Computed values

When Nb₆Fe₇ [R3̄m] (P = 4 GPa) is calculated with DFT (PBEsol), the change in volume is -1.853 %. When Ag₂CdSnSTe₃ [Cc] is calculated with hybrid DFT (HSE06), the formation energy is -0.3 eV per atom. When C₆H₂F₄O₂ [P2₁/c] is calculated with rVV10, the mean electron effective mass is 0.61 electron masses. When AgInGa₅ [P4/mmm] (-1.2% equibiaxial strain in (110)) is calculated with r2SCAN+SOC, the density of states within about 0.2 eV of the Fermi level is 0.377 states/eV per atom, the energy relative to the unstrained cell is 0.037 meV/atom and the mean in-plane stress, positive in tension is -0.277 GPa. When KVSe2 [P63/mmc] (on the lattice of KNbSe2) is calculated with DFT (r2SCAN), the mean distance to the nearest neighbour is 2.757 Å and the mean distance from the V site to its 6 nearest neighbours is 2.580 Å. When CrCoGe [P6̄2m] is calculated with MS-PBEl, the density of states within about 0.2 eV of the Fermi level is 0.848 states/eV per atom, the spin polarisation near the Fermi level is 46.59 % and the largest spin moment on one atom is 2.534 μB. We ran DFT (r2SCAN) on Pb₆S₂SeTe₃ [C2/m] (+0.75% equibiaxial strain in (001)) and found that its longest distance from Pb to its first shell of neighbours is 3.266 Å and its strain normal to the (001) plane is -0.793 %. When zirconium trisulfide [Cmcm] is calculated with optB86b-vdW, the hole mass (harmonic mean over directions) is 1.128 m_e. As measured, ZrS3 (P21/m) has a hole mass of 0.87 m_e (along b, nano-ARPES). When Ti4CuAl5 [P4/mmm] is calculated with DFT (r2SCAN), the density is 4.196 g/cm³, the mean distance to the nearest neighbour is 2.745 Å, the lattice constant a is 2.832 Å, the lattice constant c is 19.25 Å and the mean distance from the Cu site to its 12 nearest neighbours is 2.654 Å. When LaIrGe₂ [Cmcm] is calculated with DFT (PBEsol), the lowest optical phonon at the zone centre (negative if imaginary) is 51.04 cm⁻¹. We ran hybrid DFT (HSE06) on In5C3P [P63mc] (remark: doubtful: it includes the strain energy of another functional's geometry) and found that its formation energy is 0.7 eV per atom. When Ruddlesden-Popper strontium orthostannate [I4/mmm] is calculated with r2SCANh, the calculated band gap is 4.4 eV. As measured, Sr2SnO4 (Cmce) has an optical gap of 4.6 eV (roughly, at an unstated temperature, by optical absorption). We ran PET-OMat-S (machine-learned potential) on CoNi2 [C2/m] (-2% uniaxial strain along [010]) and found that its volume is 11 Å³ per atom. We ran rev-vdW-DF2 on NbSeS [P3̄m1] (ordering with P3̄m1 symmetry, 38% of pairs unlike) and found that its density of states within about 0.4 eV of the Fermi level is 0.536 states/eV per atom and its energy relative to the P-3m1 order with 25% unlike pairs is -1.857 meV/atom. When alpha-tantalum hemicarbide is calculated with hybrid DFT (HSE06), the volume is 14 Å³ per atom. When Ta2C (P-3m1) is measured, the volume is 13.77 Å³/atom (293 K, diffraction). We ran PET-MAD-S 1.6 (machine-learned potential) on cubic CsPbBr3 [Pm-3m] (+1% uniaxial strain along [110]) and found that its energy relative to the unstrained cell is 0.206 meV/atom and its uniaxial stress, positive in tension is 0.159 GPa. When NaAuCl₄ [P2₁/c] is calculated with PET-OMAD-S+D3(BJ) (machine-learned potential), the bulk modulus is 18 GPa. When Ba2Pd3 [R-3m] is calculated with OFR2, the density of states within about 0.2 eV of the Fermi level is 0.152 states/eV per atom. We ran PET-OMat-S (machine-learned potential) on ordered In₀.₇₅Ga₀.₂₅As [I4/mmm] (-0.8% equibiaxial strain in (001)) and found that its energy relative to the unstrained cell is 1.163 meV/atom and its mean in-plane stress, positive in tension is -1.040 GPa. When Hf₄CoP [P4/mcc] (cell parameters taken from Nb₄CoP) is calculated with LAK, the density of states within about 0.4 eV of the Fermi level is 0.760 states/eV per atom. We ran DFT (PBEsol) on body-centered cubic tantalum metal (+1.12% shear, axes [001] and [110]) and found that its calculated band gap is 0.0 eV. In the lab, unstrained Ta (Im-3m) shows a band gap of 0 eV (a metal, no gap). When ordered Mg₀.₆Cd₀.₄S [R3m] is calculated with vdW-DF-C09 (remark: doubtful: it includes the strain energy of another functional's geometry), the formation energy is -1.2 eV per atom. When Ga2InB3N6 [P-62m] is calculated with SOGGA (remark: doubtful), the hole mass (harmonic mean over directions) is 0.434 m_e. When Co₂Cu₇ [P3̄1m] is calculated with PBEsol+DMFT, the largest lasting moment of a d shell in the paramagnet is 0.922 μB, the largest instantaneous moment of a d shell is 1.607 μB and the mass enhancement of the quasiparticles is 2.461.